First-principles data

intermetallic YGa$_{2}$ [P6/mmm] was studied in GGA-PBE, where its DOS within ~0.2 eV of E$_{F}$ equals 0.418 states/eV per atom, its mean carrier speed at the Fermi energy equals 6.359 10⁵ m/s, its isotropically averaged Drude plasma energy equals 4.785 eV, its ω$_{p}$ (basal plane) equals 5.050 eV, its intraband plasma energy for polarisation parallel to the c axis equals 4.205 eV and its direction-averaged ρλ equals 14.87 10⁻¹⁶ Ω m².

CoIr2Si6 [P-3m1] was studied in r²SCAN, where its DOS within ~0.2 eV of E$_{F}$ equals 0.312 states/eV per atom.

intermetallic Hf$_{5}$Co$_{4}$Ni [P4/mmm] (+2% (001) biaxial strain) was studied in GGA-PBE, where its DOS within ~0.2 eV of E$_{F}$ equals 0.811 states/eV per atom, its near-E$_{F}$ spin polarization equals -1.53 % and its maximum spin magnetic moment on a single atom equals 1.085 μ_B.

HfZr$_{2}$TaSi$_{4}$ (hafnium zirconium tantalum silicide) [Pmm2] was studied in GGA-PBEsol, where its DOS within ~0.2 eV of E$_{F}$ equals 0.479 states/eV per atom.

Within GGA-PBE, Lu$_{6}$ZnInC$_{2}$ (lutetium zinc indium carbide) [P4/mmm] is found to have a DOS within ~0.2 eV of E$_{F}$ of 0.692 states/eV per atom.

Pb2TiMoO6 [Fm-3m] (on the lattice of Ba2TiMoO6) was studied in GGA-PBEsol, where its DOS within ~0.2 eV of E$_{F}$ equals 0.411 states/eV per atom.

bcc Fe was studied in GGA-PBE, where its DOS within ~0.2 eV of E$_{F}$ equals 0.955 states/eV per atom, its mean carrier speed at the Fermi energy equals 3.901 10⁵ m/s, its near-E$_{F}$ spin polarization equals 41.09 % and its maximum spin magnetic moment on a single atom equals 2.297 μ_B. Measurements on it find an ordered moment of 2.2 μB (bcc, for Fe, 0 K, neutron diffraction).

Within GGA-PBEsol, intermetallic Mn$_{3}$Sn [I4/mmm] (+3.6% (001) biaxial strain) is found to have a DOS within ~0.2 eV of E$_{F}$ of 0.667 states/eV per atom, a mean carrier speed at the Fermi energy of 2.540 10⁵ m/s, a near-E$_{F}$ spin polarization of -58.27 %, a maximum spin magnetic moment on a single atom of 3.199 μ_B, an E$_{strained}$ − E$_{unstrained}$ of 21.55 meV atom⁻¹ and an average in-plane normal stress (+ tensile, − compressive) of 6.599 GPa. Experimentally, unstrained Mn3Sn (P63/mmc) has an ordered moment of 2.54 μB (single crystal, for Mn, single-crystal neutron diffraction at 300 K).

Within GGA-PBEsol, NaCl-type HfC (+1% (001) biaxial strain) is found to have a DOS within ~0.2 eV of E$_{F}$ of 0.144 states/eV per atom, an E$_{strained}$ − E$_{unstrained}$ of 4.450 meV atom⁻¹ and an average in-plane normal stress (+ tensile, − compressive) of 5.776 GPa.

IrNi$_{2}$RuSi$_{4}$ (iridium nickel ruthenium silicide) [Pm] (at 6 GPa) was studied in r²SCAN, where its DOS within ~0.2 eV of E$_{F}$ equals 0.303 states/eV per atom.

Within GGA-PBEsol, CuO [P42/mmc] is found to have a DOS within ~0.2 eV of E$_{F}$ of 0.557 states/eV per atom, a mean carrier speed at the Fermi energy of 2.983 10⁵ m/s, a G$_{VRH}$ of 23.35 GPa, an E$_{VRH}$ of 66.87 GPa, an elastic constant C$_{11}$ of 220.9 GPa and an elastic constant C$_{12}$ of 87.99 GPa. Experiment gives CuO (C2/c) a shear modulus of 47 GPa (polycrystal, measured elastic data extrapolated to full density) and a Young's modulus of 125 GPa (polycrystal, measured elastic data extrapolated to full density).

Within r²SCAN, Ni$_{3}$S$_{2}$ (nickel sulfide) [R32] (+3% (0001) biaxial strain) is found to have a DOS within ~0.2 eV of E$_{F}$ of 0.424 states/eV per atom, an E$_{strained}$ − E$_{unstrained}$ of 20.20 meV atom⁻¹ and an average in-plane normal stress (+ tensile, − compressive) of 7.660 GPa.

Within r2SCAN+rVV10, In$_{2}$AlNP$_{2}$ [P3m1] (at 4.5 GPa) is found to have a DOS within ~0.2 eV of E$_{F}$ of 0.061 states/eV per atom.

BaCuO2 [Cmcm] was studied in PBEsol+D3(BJ), where its DOS within ~0.2 eV of E$_{F}$ equals 0.181 states/eV per atom.

PdCd3 [Pm-3m] (+3% uniaxial strain along [001], other dimensions held) was studied in vdW-DF2, where its DOS within ~0.2 eV of E$_{F}$ equals 0.343 states/eV per atom, its mean carrier speed at the Fermi energy equals 11.16 10⁵ m/s, its E$_{strained}$ − E$_{unstrained}$ equals 4.514 meV atom⁻¹ and its uniaxial normal stress (compression negative) equals 2.014 GPa.

Within SCAN, BaCuSnSe$_{4}$ (barium copper tin selenide) [I4mm] is found to have a DOS within ~0.2 eV of E$_{F}$ of 0.588 states/eV per atom.

TaNbCN [R3m] was studied in GGA-PBEsol, where its DOS within ~0.2 eV of E$_{F}$ equals 0.294 states/eV per atom, its mean carrier speed at the Fermi energy equals 7.786 10⁵ m/s, its isotropically averaged Drude plasma energy equals 7.069 eV, its ω$_{p}$ (basal plane) equals 7.992 eV, its intraband plasma energy for polarisation parallel to the c axis equals 4.705 eV and its direction-averaged ρλ equals 8.582 10⁻¹⁶ Ω m².

Hf$_{2}$WMoN$_{4}$ (hafnium tungsten molybdenum nitride) [C2/m] was studied in GGA-PBE, where its DOS within ~0.2 eV of E$_{F}$ equals 0.253 states/eV per atom.

intermetallic BeAl [P$\bar{6}$m2] (at 12 GPa) was studied in LAK, where its DOS within ~0.2 eV of E$_{F}$ equals 0.353 states/eV per atom and its mean carrier speed at the Fermi energy equals 12.54 10⁵ m/s.

Within DFT-LDA, Pb$_{3}$Si$_{3}$C$_{2}$ [P3m1] is found to have a DOS within ~0.2 eV of E$_{F}$ of 0.401 states/eV per atom.

Within GGA-PBE, intermetallic NiAg$_{2}$Al$_{3}$ [P4/mmm] (+0.75% (001) biaxial strain) is found to have a DOS within ~0.2 eV of E$_{F}$ of 0.274 states/eV per atom, an E$_{strained}$ − E$_{unstrained}$ of 0.158 meV atom⁻¹ and an average in-plane normal stress (+ tensile, − compressive) of 0.336 GPa.

Within DFT-LDA, Pb$_{3}$Ge$_{2}$Si [P3m1] (at 0.5 GPa) is found to have a DOS within ~0.2 eV of E$_{F}$ of 0.084 states/eV per atom.

Within GGA-PBE, Rb2WCl6 [Fm-3m] is found to have a DOS within ~0.2 eV of E$_{F}$ of 1.338 states/eV per atom.

intermetallic HfZr [Cmmm] (at 4.5 GPa) was studied in RPBE, where its DOS within ~0.2 eV of E$_{F}$ equals 1.593 states/eV per atom and its mean carrier speed at the Fermi energy equals 3.617 10⁵ m/s.